Calculated properties

DFT (r2SCAN) run on Cu1 Pd2 Sn1 in Pmmn, no. 59 finished: per-atom electron population of the occupied Pd(4d) states = 9.4, Pd 4d-band center vs. EF (occupied states) = -3.44 eV, per-atom electron population of the occupied Cu(3d) states = 9.8, Cu 3d-band center vs. EF (occupied states) = -2.70 eV, per-atom electron population of the occupied Sn(5s) states = 1.4, Sn 5s-band center vs. EF (occupied states) = -8.44 eV
r²SCAN+rVV10 run on S3 Te1 Ti2 in Pm, no. 6 finished: Drude plasma frequency = 1.43 eV, rms electron group velocity at EF = 2.66 ×10⁵ m/s, bulk resistivity × electron mean free path = 72.1 ×10⁻¹⁶ Ω m², min. plasma freq. = 0.52 eV, ħω_p (max) = 1.95 eV, figure of merit ρλ along the optimal transport axis = 45.4 ×10⁻¹⁶ Ω m²
DFT (r2SCAN) run on Cu5 Ir1 Sc6 in Cmmm, no. 65 (remark: metallic, and in good metals electrons carry most of the heat) finished: Pugh's ductility index (B/G) = 2.38, longitudinal acoustic velocity = 5.08 km/s, transverse acoustic velocity = 2.64 km/s, average sound speed v_avg = 2.95 km/s, Debye temperature = 343 K, amorphous limit of the lattice thermal conductivity = 0.88 W/(m·K)
DFT (r2SCAN) run on Mg1 Rh2 Sc1 in P4/mmm, no. 123 finished: bare Drude plasma energy = 5.60 eV, smallest principal Drude plasma energy ħω_p = 5.47 eV, energy of the lowest plasmon mode = 9.51 eV, plasmonic FOM (−Re ε/Im ε) at 633 nm = 0.04, solar absorptance of an opaque sample = 40 %, daylight transmission at 10 nm thickness = 27 %
DFT (r2SCAN) run on C3 Ni1 Zr4 in P6₃/mmc, no. 194 finished: ε2^inter(0.5 eV) = 38, ε2^inter(0.75 eV) = 35, ε2^inter(1 eV) = 25, ε2^inter(1.25 eV) = 29, ε2^inter(1.5 eV) = 33, ε2^inter(2 eV) = 23
r²SCAN+rVV10 run on C1 Cl2 F3 I1 in Cmce, no. 64 finished: hole eff. mass (b direction) = 0.71 m_e, mh* (∥ a) = 1.2 m_e
DFT (r2SCAN) run on Ni7 Sb2 Zn1 in I4/mmm, no. 139 finished: V/N = 13.7 Å³/atom
DFT (r2SCAN) run on KMg3In2 in Immm finished: ⟨V_Bader⟩(K) = 23.0 Å^3, ⟨V_Bader⟩(Mg) = 10.6 Å^3, ⟨V_Bader⟩(In) = 56.0 Å^3
DFT (r2SCAN) run on Remeika phase Sm₃Rh₄Sn₁₃ finished: N(EF) with SOC = 0.32 per eV per atom
DFT (r2SCAN) run on Ca3 Mg1 Zn8 in R3m, no. 160 finished: C_abs/V of a small sphere in water (400–700 nm) = 14 μm²/μm³, C_abs/V of a small sphere in water (700–1350 nm) = 3.2 μm²/μm³
r²SCAN shifted to the HSE06 gap run on sodalite-type Li₄Be₃(PO₄)₃Cl finished: threshold energy for direct absorption of 10 per micrometer = 9.37 eV, direct-transition absorption coefficient α(589 nm) = 0.00 per μm, ideal solar cell efficiency for a 0.5 μm thick absorber with direct absorption only = 0.0 %
r²SCAN+rVV10 run on C₁₂H₁₀MnN₄O₁₀ in C2/c, no. 15 finished: distance to the convex hull = 192 meV per atom, cohesive energy = 5.15 eV atom⁻¹, mass per unit volume = 2.05 g/cm³
r²SCAN+U+rVV10 run on Br6 K1 Na2 V1 in R3, no. 146 finished: unsigned quadrupole coupling constant (QCC) of V = 8.98 MHz, highest zero-field quadrupole resonance frequency of the V nuclei = 1.92 MHz
DFT (r2SCAN) run on Nb3Se5 in P1 finished: Pugh's ductility index (B/G) = 1.46, longitudinal acoustic velocity = 4.67 km/s, transverse acoustic velocity = 2.79 km/s, average sound speed v_avg = 3.09 km/s, Debye temperature = 334 K, amorphous limit of the lattice thermal conductivity = 0.75 W/(m·K)
r²SCAN+rVV10 run on S8 Sc3 Tl3 U1 in R3̄m, no. 166 finished: V/N = 25.0 Å³/atom
r²SCAN+U shifted to the HSE06 gap run on Ce4 Mg1 O12 Ti3 in P1̄, no. 2 finished: RI (long-wavelength limit) = 2.36, clamped-ion dielectric permittivity ε(∞) = 5.58, n(589 nm) = 2.50, double refraction at long wavelengths = 0.116, birefringence at 589 nm = 1.237, threshold energy for direct absorption of 1 per micrometer = 1.59 eV
r²SCAN+U+rVV10 run on Mg2NiBr6 in C2/m finished: in-plane electron effective mass = 3.7 m_e, density-of-states mass of conduction electrons = 10 m_e, effective density of states in the conduction band at 300 K = 8.1e+20 cm^-3, energy separation to the next conduction band of the same spin = 0.01 eV, effective hole mass = 1.6 m_e, hole eff. mass (in-plane) = 1.1 m_e
r²SCAN + spin-orbit coupling run on Ba1 Cu1 La1 O6 Ru1 in I4̄, no. 82 finished: mL(Cu) with spins along the c direction = 0.079 μB, mL(Ru) with spins along the c direction = -0.020 μB, orbital moment of Cu for a-axis magnetisation = 0.024 μB, orbital moment of Ru for a-axis magnetisation = -0.016 μB
DFT (r2SCAN) run on Ba1 Hg1 O2 in P6₃22, no. 182 finished: Pugh's ductility index (B/G) = 3.19, longitudinal acoustic velocity = 3.35 km/s, transverse acoustic velocity = 1.58 km/s, average sound speed v_avg = 1.77 km/s, Debye temperature = 191 K, amorphous limit of the lattice thermal conductivity = 0.47 W/(m·K)
DFT (r2SCAN) run on Au2 Cu2 Ti1 in C2/m, no. 12 finished: ⟨V_Bader⟩(Ti) = 9.8 Å^3, ⟨V_Bader⟩(Cu) = 12.6 Å^3, ⟨V_Bader⟩(Au) = 19.4 Å^3
DFT (r2SCAN) run on Np1 O8 Pd1 Sc2 in Cmmm, no. 65 finished: splitting between the top valence band and the next same-spin band = 0.17 eV
DFT (r2SCAN) run on Al1 Ta1 V2 in P4/mmm, no. 123 finished: formation energy per atom = -0.25 eV atom⁻¹
DFT (r2SCAN) run on Ag2 S3 Zr1 in C2/m, no. 12 finished: hole eff. mass (b direction) = 0.85 m_e, hole effective mass along a direction 17° from [101̄] = 2.2 m_e, hole effective mass along a direction 32° from [101] = 13 m_e
DFT (r2SCAN) run on Ti4IrIn in C2/m finished: per-atom electron population of the occupied Ti(3d) states = 2.9, Ti 3d-band center vs. EF (occupied states) = -1.61 eV, per-atom electron population of the occupied Ir(5d) states = 8.0, Ir 5d-band center vs. EF (occupied states) = -3.63 eV, per-atom electron population of the occupied In(5s) states = 1.2, In 5s-band center vs. EF (occupied states) = -6.47 eV
r²SCAN+U run on Cs1 F7 Mn1 Zr1 in Cmcm, no. 63 finished: V/N = 15.8 Å³/atom
r²SCAN+rVV10 run on Ag1 Cs1 Pa1 Se3 in Cmcm, no. 63 finished: distance to the convex hull = 4 meV per atom, cohesive energy = 4.52 eV atom⁻¹, mass per unit volume = 6.44 g/cm³, formation energy per atom including spin-orbit coupling = -1.359 eV atom⁻¹
DFT (r2SCAN) run on Cu2 La1 Zn1 in R3m, no. 160 finished: per-atom electron population of the occupied Zn(3d) states = 9.9, Zn 3d-band center vs. EF (occupied states) = -7.49 eV
r²SCAN+rVV10 run on Ba(OH)₂·3H₂O in Pnma, no. 62 finished: stiffness coefficient c11 = 63.1 GPa, stiffness coefficient c12 = 33.7 GPa, stiffness coefficient c13 = 25.8 GPa, stiffness coefficient c22 = 51.4 GPa, stiffness coefficient c23 = 26.0 GPa, stiffness coefficient c33 = 57.6 GPa
GW (G₀W₀@r²SCAN) run on Sr5Nb4O15 in P-3c1 finished: theoretical energy band gap = 4.77 eV; vs lab value: band gap 4.04 eV (powder, diffuse reflectance onset)
DFT (r2SCAN) run on S2 Se1 Ta1 in Pnma, no. 62 finished: V/N = 22.6 Å³/atom
DFT (r2SCAN) run on Ga3 Mo1 Ru4 in I4/mmm, no. 139 finished: Drude plasma frequency = 3.78 eV, rms electron group velocity at EF = 5.35 ×10⁵ m/s, bulk resistivity × electron mean free path = 19.6 ×10⁻¹⁶ Ω m², min. plasma freq. = 2.97 eV, ħω_p (max) = 4.13 eV, figure of merit ρλ along the optimal transport axis = 17.4 ×10⁻¹⁶ Ω m²
DFT (r2SCAN) run on Ag5Au6Sb in Immm finished: ⟨V_Bader⟩(Ag) = 16.0 Å^3, ⟨V_Bader⟩(Au) = 19.4 Å^3, ⟨V_Bader⟩(Sb) = 19.8 Å^3